At the MS0 level, monoclinic Hf2TaWNi2Si6 (Cm, no. 8) shows a calculated band gap of 0.00 eV.
At the RPA@r²SCAN level, SrNiSi2 (Cmcm) shows a ΔEf of -0.46 eV/atom.
According to HSE06, monoclinic Ge2Bi2Te5 (Cm, no. 8) has a shortest bond length from Bi to its first coordination sphere of 2.913 angstrom and a d_max from Bi to its first coordination shell of 3.440 angstrom.
At the MACE-MPA-0 (machine-learned potential) level, ScMnRuGe2 (I-4m2) (remark: without LO-TO splitting) shows a highest phonon wavenumber at q = 0 (without LO–TO splitting) of 267 1/cm.
According to PET-MAD-S 1.6 (machine-learned potential), Ba2WAlO6 (Fm-3m) has a lowest q = 0 optical phonon frequency ν_opt (minus sign if imaginary) of 155.4 1/cm.
At the HSE03 level, MgAl2Se2Te2 (C2) shows an electron effective mass m* of 0.28 m_0.
According to LAK, trigonal LaSnSbO6 (P-31c, no. 163) (remark: doubtful: it includes the strain energy of another functional's geometry) has a total-energy difference E − E(ordered P312) of -0.127 meV atom⁻¹.
At the PBEsol level, Pd3CoPtNi7 (Pmm2) shows a calculated band gap of 0.00 eV.
According to rVV10, monoclinic C6H15N3O7 (P2_1, no. 4) has a mean atomic volume of 8.5 Å^3/atom. Experiment gives it a volume of 8.63 Å³/atom (98 K, diffraction).
At the PBEsol+DMFT level, Na2ZnMnCl6 (R3) (on the lattice of Na2CdMnCl6) shows a calculated band gap of 3.73 eV.
At the PBEsol level, trigonal HgCd7S6Se2 (P3m1, no. 156) shows a photon energy at which the absorption coefficient reaches 10 μm⁻¹ of 2.368 eV, a reflectance at 589 nm of 23.06 %, an index of refraction at 589 nm of 2.791, an extinction coefficient κ (λ = 589 nm) of 0.373, an index of refraction at 193 nm of 2.205 and an extinction coefficient κ (λ = 193 nm) of 1.790.
According to HSE06, tetragonal W2N (P4_2/mnm, no. 136) has a density of electronic states g(E) within roughly 0.2 eV on either side of the Fermi level of 0.425 states/eV per atom.
At the r²SCAN-L level, trigonal HfZrSi2C4 (P3m1, no. 156) shows a mean atomic volume of 13.3 Å^3/atom.
According to HSE06, hexagonal Ti3Cu2In3 (P-62m, no. 189) (biaxially strained by +1.6% in the (0001) plane) (remark: doubtful) has a mean atomic volume of 17.6 Å^3/atom.
According to BEEF-vdW, hexagonal Mo2Ga2C (P6_3/mmc, no. 194) has a ΔEf of -0.16 eV/atom.
At the rSCAN level, hexagonal ZnSe (P6_3/mmc, no. 194) shows a calculated band gap of 0.00 eV. As measured, ZnSe (phase not stated) has a band gap of 2.82 eV (direct (Γ), extrapolated to 0 K).